First-principles data

crystal  symmetry  system  method  remark  result  experiment
Sr₂HfTiO₆  #123  uniaxially strained by +1% along [100], zero transverse strain  DFT (r2SCAN)  doubtful  mh* (harmonic average over directions) 1.252 m_e  -
WRe₃S₄Te₄  #160  -  DFT (LDA)  -  average volume per atom 20.7 Å3/atom  -
GeSi7  P-4m2  -  DFT (PBEsol)  -  computed minimum direct band gap 0.583 eV  -
Lu₂Bi₂AsCl  #156  under 3 GPa pressure  PBE+D3(BJ)  -  density of states within about 0.4 eV of the Fermi energy 0.628 states/eV per atom  -
MgSnTa2O8  Amm2  +0.5% biaxial strain in the (010) plane  r2SCAN0  -  computed minimum direct band gap 4.914 eV  -
cubic WO₃  -  biaxial ε∥ = -0.8%, (110) plane  PET-OMat-S (machine-learned potential)  -  minimum optical phonon frequency ω_min at the Γ point (imaginary modes negative) 47.30 cm⁻¹  -
FeCoB₂  #11  under uniaxial strain of +3% in the [001] direction  DFT (PBE)  -  density of states within about 0.2 eV of the Fermi energy 0.641 states/eV per atom; spin polarization ratio near the Fermi energy -65.09 %; largest atomic spin magnetic moment 1.116 μ_B  -
tetradymite-type Sb2SeTe2  R-3m  +1% biaxial strain in the (0001) plane  PBE+D3(BJ)  -  strain along the (0001) plane normal -1.123 %  -
Ti₂N₂FBr  #25  -  PBEsol+U  -  CBM effective mass 0.57 m_e  -
Ru₂MnPt₃Ni₂  #65  -  DFT (LDA)  doubtful: it includes the strain energy of another functional's geometry  formation enthalpy 0.06 eV atom⁻¹  -
Na₂HCl  #166  biaxial ε∥ = +1%, (0001) plane  revTPSS  -  E(ε) − E(0) 0.402 meV atom⁻¹; average in-plane stress (σxx + σyy)/2 (tensile > 0) 0.485 GPa  -
Pb₃ZrTi₂O₉  #6  -  MACE-MPA-0+D3(BJ) (machine-learned potential)  without LO-TO splitting  highest Γ-point phonon frequency 824 cm⁻¹  -
WS₂  -  sheet  DFT (PBEsol)  -  VBM depth below vacuum 5.76 eV  -
TaWMo₂  #10  biaxial ε∥ = +1%, (001) plane  DFT (r2SCAN)  -  density of states within about 0.2 eV of the Fermi energy 0.384 states/eV per atom; mean Fermi speed 7.575 10⁵ m/s; E(ε) − E(0) 4.400 meV atom⁻¹; average in-plane stress (σxx + σyy)/2 (tensile > 0) 4.185 GPa  -
ordered Hf₀.₅Zr₀.₅O₂  #115  under uniaxial strain of +1.6% in the [001] direction  DFT (PBEsol)  -  average volume per atom 11.1 Å3/atom  -
ordered In₀.₅Ga₀.₅P  #156  +5.4% shear deformation between [11̄00] and [112̄0]  DFT (PBEsol)  -  computed minimum direct band gap 0.423 eV  unstrained In0.5Ga0.5P (alloy, F-43m): band gap = 1.9 eV (295 K)